## Ni2AsSe2, sheet, two layers, parallel, Se over Se
rev-vdW-DF2 results
density of states within about 0.2 eV of the Fermi energy: 0.575 states/eV per atom
binding energy per unit area between the two layers: 0.313 J/m²

## Sc2Zr3Ti3P4 [Pmm2], superlattice with 1/1 periodicity
LAK results
remark: doubtful: it includes the strain energy of another functional's geometry
E_form: -1.01 eV per atom

## TiMnV4Mo2 [Pmmn], 2 + 2 superlattice
PET-OMat-S (machine-learned potential) results
volume per atom: 14.0 Å³ per atom

## Rb2K2ZnCdPbSn [Cm], 2 + 2 superlattice
r2SCAN results
E_form: -0.25 eV per atom

## AuSn4Sb [R-3m]
PBEsol results
density of states within about 0.4 eV of the Fermi energy: 0.450 states/eV per atom

## delafossite copper scandium oxide [R-3m]
TASK results
computed band gap: 3.04 eV
lab value: optical gap 3.88 eV (3-layer polytype, powder, UV-vis absorption spectra)

## HfZrCu2Ga2 [P-3m1], superlattice with 1/1 periodicity
MACE-MPA-0 (machine-learned potential) results
E_form: -0.43 eV per atom

## AgHfZrPd [P4mm]
r2SCAN results
E_form: -0.42 eV per atom

## CrRu2ZnGa [P4/mmm], superlattice with 1/1 periodicity
AM05 results
magnetization M: 0.22 μ_B/atom

## Nb5V5Cr2 [Pmma], superlattice with 2/2 periodicity
MACE-MPA-0 (machine-learned potential) results
volume per atom: 15.2 Å³ per atom

## Pt2Pd2Ni2AlGa [Pmmm], 1 + 1 superlattice
HSE06 results
remark: doubtful
E_form: -0.74 eV per atom

## Sc2HfTiRu2Co2 [P4mm], superlattice with 1/1 periodicity
r2SCAN results
mass density: 8.485 g/cc
mean nearest-neighbor separation: 2.698 angstrom
lattice parameter a: 3.143 angstrom
length of lattice vector c: 12.61 angstrom
average distance between Hf and its 14 nearest neighbours: 2.907 angstrom
average distance between Ti and its 14 nearest neighbours: 2.851 angstrom

## MgZn3Hg2S2Se4 [Cm]
PBEsol results
hole effective mass (harmonic mean over directions): 0.179 m_0

## TiRu2 [Cmmm]
WC results
density of states within about 0.4 eV of the Fermi energy: 1.145 states/eV per atom

## InGaP2 [Cmmm], 1 + 1 superlattice
r2SCAN results
hole effective mass (harmonic mean over directions): 0.255 m_0

## YAgGe [P6_3/mmc]
HSE06 results
computed band gap: 0.00 eV

## wolframite-type scandium niobate
r2SCAN results
volume per atom: 11.7 Å³ per atom

## MgNbCo2 [Fm-3m]
MACE-MPA-0 (machine-learned potential) results
B_0: 159 GPa

## AuCO3 [R-3c]
r2SCAN results
E_form: -0.65 eV per atom

## La2PdPtGe4 [Amm2], 1 + 1 superlattice
r2SCAN results
volume per atom: 21.2 Å³ per atom

## CrFeCoRu [I-4m2], 1 + 1 superlattice
MACE-MPA-0 (machine-learned potential) results
elastic stiffness coefficient c44: 146.2 GPa
maximum zone-centre vibrational frequency of the computational cell: 242.7 cm⁻¹
ν_VRH: 0.269
polycrystalline P-wave velocity: 6.123 km/s
S-wave velocity of the polycrystalline material: 3.445 km/s
θ_D from the mean sound velocity: 501.1 K

## ZrRu2SiGe [Pmmn], superlattice with 2/2 periodicity
PET-OMAD-S (machine-learned potential) results
E_form: -0.65 eV per atom

## K6OSe2 [P-3m1]
PBEsol results
absorption edge at α = 10 μm⁻¹: 2.931 eV
589 nm reflectivity: 14.83 %
refractive index at 589 nm: 2.244
extinction coefficient k at 589 nm: 0.119
refractive index at 193 nm: 1.150
extinction coefficient k at 193 nm: 1.294

## Yb4Bi2O [I4/mmm]
SevenNet-l3i5 (machine-learned potential) results
volume per atom: 25.6 Å³ per atom